Crystal	Symmetry	System	Functional	Calculated band gap [eV]	lab value
Ca3MgSe4	Imm2, #44	-	HSE03	2.7	-
MgPb2Se3	P-3m1	-2.4% biaxial strain in the (0001) plane	B3LYP	1.0	-
InAl2P2Bi	P3m1	on the lattice of InAl2P2Sb	HSE06	0.0	-
MgLi2SiSSe3	Cm, #8	-	SCAN+rVV10	3.0	-
In4AlSb5	Imm2, #44	-	HSE06	0.6	-
Ca2AlSn3Ge4	Cm	-	HSE06	0.0	-
TeSeO6	R-3, #148	-1.2% uniaxial deformation along [0001]	HSE06	2.7	-
HgBiOSe	C2	-	HSE06	1.7	-
TiIrP	F-43m, #216	under 2 GPa pressure	HISS	2.2	-
K4SeTe	R-3m, #166	-	HSE06	2.8	-
MoRh	P-6m2, #187	-	HSE06	0.0	MoRh (phase not stated): band gap 0 eV (a metal, no gap)
SrSn2Te3	P-3m1, #164	-	PBEsol	0.6	-
SrAgLaIn	P4mm, #99	-	HSE06	0.0	-
hexagonal lanthana	P-3m1, #164	-	DSH	6.5	band gap 6.0 eV
Zr2Pt2GeSn	R3m, #160	-	HSE06	1.4	-
Al2PSb	Cm, #8	-	LDA	0.7	-
RbNaMgO2	C2/c	at 10 GPa	LDA	3.3	-
HfZr3O8	P1, #1	-	revPBE0	6.3	-
KInCl4	I-4, #82	-	DSH	7.4	-
BaZnOTe	P63mc	-	GW (G₀W₀@HSE06)	3.6	-
Ti6Hf2NbIn3	Cmmm, #65	-	PBEsol	0.0	-
CaLa2Ni2	P2/m, #10	-	HSEsol	0.0	-
Cd4SeS2Te	Cm, #8	-	HISS	1.6	-
ZnCdSSe	Cm	at 0.5 GPa	GW (G₀W₀@HSE06)	2.6	Cd0.5Zn0.5S0.5Se0.5 (wurtzite, P63mc): band gap 2.45 eV (film, 300 K, optical transmission)
BiSbSe2Te	Cm	-	HSE06+D3(BJ)	0.4	BiSbSe2Te (phase not stated): band gap 0.3 eV (single crystal, approximate, bulk gap of topological insulator)
Cu2SiSe2Te	Imm2	on the lattice of Cu2GeSe2Te	HSE06	0.9	-
ScMnFe4	F-43m, #216	-	LDA	0.0	-
NaInSe2	P-3m1, #164	-3% (0001) biaxial strain, out-of-plane dimension fixed	r2SCAN+rVV10	1.6	-
CdCu2Zn2Se5	R3m, #160	-	HISS+SOC	0.0	-
AuAgBi4	P4/mmm, #123	-	HSE06	0.0	-
MgPb4TeS3Se	Cm, #8	-	HSE06	1.2	-
GaBP2	P3m1, #156	-	HSE06	1.1	-